Formula, Space group, Functional, Calculated bandgap energy [eV], experimental value
La2LuV3O12, C2/c, HSE, 4.5, -
brownmillerite Ca2Al2O5, -, HSE, 5.3, -
Be2SiC2, P42/nmc, r²SCAN, 1.2, -
MgMoO4, F-43m, DD-r²SCANH with spin-orbit coupling, 9.2, "MgMoO4 (C2/m): optical gap 4.97 eV (the energy at which the edge's Urbach tails converge, from 100 to 500 K, by optical absorption, on a single crystal)"
Li6C3Br2, P21/c, HSE, 3.1, -
SiO2, I-42d, HSE, 7.7, SiO2 (amorphous): band gap 9.1 eV
BaSrScGaO5, Cc, DD-RSH-CAM with spin-orbit coupling, 6.0, -
TlLaSe2, R-3m, r²SCANh, 2.4, -
Na5Cr3O6, R-3m, r²SCAN, 0.0, -
CsInSe2, C2/c, HSE, 2.7, CsInSe2 (phase not stated): band gap 2.81 eV
SiTe, Cmc21, DD-RSH-CAM with spin-orbit coupling, 0.9, "SiTe (amorphous): optical gap 1.24 eV (mobility edge to mobility edge transition, pump-probe reflectivity)"
Y2CSe, R-3m, HSE, 0.4, -
Ba2Zn, I4/mmm, rev-vdW-DF2, 0.0, -
GaSe, C2/m, HSE, 2.2, GaSe (layered): band gap 2.05 eV
HfTa2, P-3m1, r²SCAN+D4, 0.0, -
Bi2PTe3IBr2, P31m, HSE, 1.4, -
Be2AlNbO6, R-3, HSE, 4.8, -
Al3O3(PO4), R3m, HSE, 7.4, -
LiPtGa, P-3m1, GGA-PBEsol, 0.0, -
TlTaS3, Pnma, HSE, 0.9, optical gap 0.78 eV (at an unstated temperature)
Ta2O3Cl3, Amm2, HSE, 1.9, -
CsZnScS3, R3m, r²SCAN+rVV10, 2.0, -
Al3BC, P63cm, r²SCAN, 0.7, -
GaGeSe, P63mc, r²SCAN+D4, 0.8, -